Calculated properties

D022 Al3Mo
functional: EAM (force field)
remark: doubtful: it relaxed to a cell whose proportions differ from the given one's by over 8%
volume: 17.0 Å3/atom
experimental value: Al3Mo (Cm): volume = 15.11 Å³/atom (diffraction)

cubic Cu4OS (P-43m), uniaxial strain ε = -1% along [111]
functional: HSE
calculated min. direct gap: 2.397 eV

Cr3AlB6O15 (R3)
functional: r²SCAN
magnetic moment: 0.12 μ_B/atom

tetragonal O9Pb3Ru2Sn (P4/mmm), +4.5% biaxial strain parallel to (001)
functional: PET-OMat-S (machine-learned potential)
strain energy: 33.81 meV/atom
avg. in-plane stress (+ = tension): 8.184 GPa

CsW2O6 (Fd-3m), +1% biaxial strain in the (001) plane
functional: GGA-PBE
volume: 16.0 Å3/atom

rutile ZnF2 (P42/mnm), +1.6% uniaxial strain along [100]
functional: GGA-PBEsol
static ε_r: 7.8

monoclinic SbSc3SeTe5 (Cm)
functional: PET-OMAD-S (machine-learned potential)
polycrystalline shear modulus in the Voigt-Reuss-Hill approximation: 18.45 GPa
aggregate Young's modulus Y (VRH): 44.68 GPa
Poisson's ratio (Hill): 0.211
isotropic aggregate V_P: 2.988 km/s
aggregate shear-wave velocity V_S: 1.809 km/s
Debye temperature (elastic): 194.5 K

rhombohedral Cl2LaP2Ta (R-3m), at 6 gigapascals
functional: GGA-PBE
ΔV/V_0: -9.269 %

CsCl-type RuZr
functional: optB88-vdW
remark: without LO-TO splitting
highest optical phonon frequency at Γ: 180 1/cm

CsCl-type ITl (Pm-3m)
functional: r²SCAN
volume: 38.2 Å3/atom
experimental value: volume = 36.99 Å³/atom (diffraction)

WPtS4 (P2/m), at 1.5 GPa
functional: rVV10
DOS within ~0.2 eV of E_F: 0.485 states/eV per atom

rhombohedral NNi4 (R-3m)
functional: SevenNet-0 (machine-learned potential)
polycrystalline shear modulus in the Voigt-Reuss-Hill approximation: 54.46 GPa
aggregate Young's modulus Y (VRH): 153.3 GPa
E − E(P-43m): -64.04 meV/atom
Poisson's ratio (Hill): 0.408
isotropic aggregate V_P: 6.464 km/s
aggregate shear-wave velocity V_S: 2.550 km/s

tetragonal O5SnW (I4mm), at 4 gigapascals
functional: GGA-PBEsol
cell length a: 5.266 Å
c: 9.030 Å
crystal density: 5.074 g/cc
average nearest-neighbour interatomic distance: 1.839 Å
shortest Sn nearest-neighbour distance: 1.959 Å
maximum first-shell bond length around tin: 1.975 Å

orthorhombic BaO6SrTiZr (Pmmm), at 2 gigapascals
functional: GGA-PBE
cell length a: 4.103 Å
b: 5.754 Å
c: 5.759 Å
crystal density: 5.619 g/cc
average nearest-neighbour interatomic distance: 2.176 Å
shortest Ti nearest-neighbour distance: 1.972 Å

GaSbSnTe4, two-dimensional (2D) nanosheet
functional: r²SCAN
remark: doubtful
work function: 4.44 eV

rhombohedral AsLiO2 (R-3m)
functional: SevenNet-l3i5+D3(BJ) (machine-learned potential)
B_0: 137 GPa

monoclinic Cd4MgO5 (Cm), uniaxial strain ε = +2% along [010]
functional: r²SCAN
calculated energy gap: 0.58 eV

Pt3NiGe2Si2 (Pm), +3% biaxial strain in the (100) plane
functional: GGA-PBEsol
volume: 15.3 Å3/atom

orthorhombic Co3Fe2Pt (Cmmm)
functional: PET-OMat-S (machine-learned potential)
volume: 12.2 Å3/atom

NiAs-type NiS, -2.4% biaxial strain parallel to (0001)
functional: GGA-PBE
volume: 13.1 Å3/atom
experimental value: unstrained NiS (P63/mmc): volume = 13.71 Å³/atom (300 K, diffraction)

rhombohedral CGeSi2 (R3m)
functional: SCAN
remark: doubtful: it includes the strain energy of another functional's geometry
ΔE_f: 0.37 eV per atom

CsCl-type RuSi (Pm-3m), at 4.5 GPa
functional: r²SCAN
DOS within ~0.2 eV of E_F: 0.107 states/eV per atom
enthalpy with the P213 phase taken as zero: -7.07 meV/atom

hexagonal InN (P-6m2)
functional: GGA-PBEsol
DOS within ~0.2 eV of E_F: 0.197 states/eV per atom
mean magnitude of the group velocity on the Fermi surface: 3.876 10⁵ m/s
energy relative to wurtzite: 538.1 meV/atom

trigonal AsGa3P2 (P3m1)
functional: GFN1-xTB (tight binding)
volume: 23.0 Å3/atom